Calculated properties

Compound; Space group; System; Theory; Remark; Result; measured
Pt2Ge; P6_3/mmc; under an applied pressure of 6 GPa; DFT (PBEsol); -; density of states within about 0.2 eV of the Fermi energy 0.671 states/eV per atom; -
GaAlSe3; Cm; -; SevenNet-0+D3(BJ) (machine-learned potential); -; min. optical phonon freq. at Γ (imag. as negative) 50.86 cm-1; -
SrPd2As2; I4/mmm; -; DFT (PBEsol); -; volume 19.4 Å³/atom; -
Ru3Ge; Pm-3m; in the Fe3Ge lattice; DFT (PBEsol); -; theoretical bandgap 0.00 eV; -
Ba2ScTaO6; P4/mmm; -; DFT (PBE); doubtful; me* 0.45 mₑ; -
Ta3NbO10; Pm; -; PET-MAD-S 1.6+D3(BJ) (machine-learned potential); -; volume 13.8 Å³/atom; -
Mo2Re2S7Se; P3m1; -; DFT (PBE); doubtful: it includes the strain energy of another functional's geometry; formation energy from the elements -0.58 eV/atom; -
CoZnO3; R-3; ε_[0001] = +1%, uniaxial; DFT (PBEsol); -; volume 9.4 Å³/atom; -
SiO2; Ima2; under biaxial strain of -0.8% in the (001) plane; WC; doubtful; hole conductivity effective mass (directional harmonic mean) 3.626 mₑ; -
Mg2Zn2SeTe3; Pm; under biaxial strain of +1% in the (001) plane; DFT (PBEsol); -; theoretical bandgap 0.75 eV; -
ZrRu3C; Pm-3m; shear strain of +1.5% between the [001] and [110] directions; PET-OMAD-S (machine-learned potential); -; "total energy per atom referenced to zero strain 1.401 meV per atom; shearing stress 2.258 GPa"; -
In4PAs2Sb; Amm2; -; SevenNet-l3i5+D3(BJ) (machine-learned potential); -; Debye temperature derived from elastic moduli 204.6 K; -
FePt2Ni; P4/mmm; [001] axis strained by +2%, remaining dimensions unchanged; DFT (PBE); -; theoretical bandgap 0.00 eV; -
GaAl2As3; P3m1; -0.8% uniaxial strain along [1-100]; DFT (PBEsol); -; me* 0.08 mₑ; -
Ga3AsSb2; I-4m2; [001] axis strained by +2.4%, remaining dimensions unchanged; MACE-MPA-0+D3(BJ) (machine-learned potential); without LO-TO splitting; highest-frequency Γ mode without LO–TO splitting 228 cm-1; -
WHfS4; -; 2D form, in the WMoS4 lattice; DFT (PBEsol); -; density of states within about 0.2 eV of the Fermi energy 0.457 states/eV per atom; -
WSSe; P-3m1; -2.4% uniaxial strain along [1-100]; PET-MAD-S 1.6+D3(BJ) (machine-learned potential); -; min. optical phonon freq. at Γ (imag. as negative) 19.60 cm-1; -
Pb3CdSn2Te6; Cmmm; -; SevenNet-0 (machine-learned potential); without LO-TO splitting; highest-frequency Γ mode without LO–TO splitting 113 cm-1; -
MgReS4; P2/m; -; PET-OMat-S (machine-learned potential); -; min. optical phonon freq. at Γ (imag. as negative) 110.4 cm-1; -
RbBiTe2; P63/mmc; -; MACE-MPA-0 (machine-learned potential); -; min. optical phonon freq. at Γ (imag. as negative) 18.55 cm-1; -
NaLaHf2O6; P4/mmm; -; DFT (PBE); -; theoretical lowest direct bandgap 3.707 eV; -
TaGeC2; P6_3mc; -; DFT (PBE); -; "density of states within about 0.2 eV of the Fermi energy 0.296 states/eV per atom; Voigt–Reuss–Hill shear modulus 81.47 GPa; isotropic Young's modulus in the Voigt–Reuss–Hill (VRH) scheme 208.4 GPa; c11 307.6 GPa; c12 89.22 GPa; c13 78.38 GPa"; -
D022 TaAl3; I4/mmm; -; DFT (PBE); -; "density ρ 6.819 g/cm^3; mean nearest-neighbour distance 2.729 angstrom; length of lattice vector a 3.859 angstrom; c-axis length 8.566 angstrom; mean bond length between the Ta site and its 12 nearest neighbours 2.831 angstrom"; density 6.74 g/cm³ (tetragonal, theoretical density), a = 3.841, c = 8.54 Å (293 K, diffraction)
Al5Sb4Bi; I-4m2; -; DFT (PBE); -; volume 30.7 Å³/atom; -